Formula	Symmetry	experiment	Functional	Remark	Result
Ta5Nb4Pd2	C2/m	-	DFT-r2SCAN	-	volume-normalized absorption cross section of a small nanosphere in water (400–700 nm) 13 μm²/μm³; volume-normalized absorption cross section of a small nanosphere in water (700–1350 nm) 3.3 μm²/μm³
tetragonal CrPt₄Cu₃	I4/mmm	-	DFT-r2SCAN	-	computed band gap including spin-orbit coupling 0.00 eV
Y4AlS3	Cmmm	-	DFT-r2SCAN	-	color coordinate L* 70; CIE 1976 a* coordinate 3; CIELAB yellow-blue coordinate b* 5; CIELAB chroma C* 6
hexagonal Sc₃Mg₃Pt₂	P6̄2m	-	DFT-r2SCAN	-	compression modulus 84 GPa
tetragonal Nb₁₄VW	P4/mmm	-	DFT-r2SCAN	metallic, and in good metals electrons carry most of the heat	bulk-to-shear modulus ratio 4.74; longitudinal acoustic velocity 5.02 km/s; transverse wave speed cT 2.04 km/s; average acoustic velocity 2.30 km/s; Debye temperature 263 K; lower limit of lattice thermal conductivity 0.75 W/(m·K)
tetragonal CrMnAl₂	P4mm	-	DFT-r2SCAN	-	total magnetic moment per atom 0.18 μ_B/atom
B1 cerium monosulfide	-	bulk modulus = 82 GPa	DFT-r2SCAN	-	volume scaling exponent of the magnetic moment 0.76; bulk modulus 76.0 GPa
tetragonal Pt₂PdSn	P4/mmm	-	DFT-r2SCAN	-	volume-normalized absorption cross section of a small nanosphere in water (400–700 nm) 11 μm²/μm³; volume-normalized absorption cross section of a small nanosphere in water (700–1350 nm) 2.1 μm²/μm³
monoclinic C₁₃H₁₁N₃O₇	P2₁	-	r2SCAN+rVV10 shifted to the HSE06 gap	-	n (λ = 589 nm, E at 15° to a) 1.64; index of refraction along b at a wavelength of 589 nm 1.93; principal index of refraction at λ = 589 nm with vibration direction 20° from c 1.99
monoclinic Rb₂KPbF₈	P2/m	-	DFT-r2SCAN	-	electron effective mass along the c axis 5.3 m0
tetragonal CeThSn₆	P4/mmm	-	DFT-r2SCAN	-	unsigned on-site spin magnetic moment (Ce, w/ SOC) 0.93 μB
monoclinic Na₂ZrTeSe₂	C2/m	-	r2SCAN+rVV10 shifted to the HSE06 gap	-	n(589 nm) nearly ⊥ ab 3.16; n (λ = 589 nm, E at 8° to a) 3.63; index of refraction along b at a wavelength of 589 nm 3.68
BeZnSi2P4	I-4	-	DFT-HSE06	-	computed band gap Eg 1.97 eV
monoclinic AgPtTe₄	P2/m	-	r2SCAN+rVV10	-	DOS at the Fermi level 0.41 per eV per atom
orthorhombic NaIO₂F₂	Cmcm	-	DFT-r2SCAN	-	C11 76.7 GPa; C12 3.6 GPa; C13 24.4 GPa; C22 59.1 GPa; C23 13.6 GPa; C33 70.2 GPa
cubic CuPd₄Se₈	F4̄3m	-	DFT-r2SCAN	-	C11 79.3 GPa; C12 50.0 GPa; C44 27.8 GPa
orthorhombic Na₃SrEu₂Sb₂As	Amm2	-	r2SCAN+rVV10	-	site-resolved magnetic moment (Eu) 6.91 μB; site-resolved magnetic moment (Sb) -0.06 μB; site-resolved magnetic moment (As) -0.04 μB
monoclinic AgZn	Cm	-	DFT-r2SCAN	-	color coordinate L* 88; CIE 1976 a* coordinate 1; CIELAB yellow-blue coordinate b* 2; CIELAB chroma C* 2
Cs2UI5Br	Cm	-	DFT-HSE06	-	computed band gap Eg 2.71 eV
orthorhombic ScCu₃Si₂	Immm	-	DFT-r2SCAN	-	minimum copper–silicon bond distance d_min 2.30 Å; minimum scandium–copper bond distance d_min 2.69 Å
orthorhombic AuAsTe	Pca2₁	-	r2SCAN+rVV10	-	occupation n_5d per Au atom 9.5; VBM-referenced center of mass of the occupied Au 5d partial DOS -4.72 eV; occupation n_4s per As atom 1.8; VBM-referenced center of mass of the occupied As 4s partial DOS -10.62 eV; occupation n_4p per As atom 3.4; VBM-referenced center of mass of the occupied As 4p partial DOS -3.12 eV
monoclinic ZnGeF₄	C2/c	-	r2SCAN+rVV10	-	minimum zinc–fluorine bond distance d_min 1.90 Å; minimum germanium–fluorine bond distance d_min 1.97 Å
monoclinic Rb₂TcI₂Br₄	C2/m	-	r2SCAN+rVV10	-	effective hole mass mh along the reciprocal axis a* 0.73 m0; mh* (∥ c) 1.9 m0; hole effective mass along the b axis 2.0 m0
trigonal Na₂LaIrH₈	P3̄m1	-	DFT-HSE06	-	computed band gap Eg 2.89 eV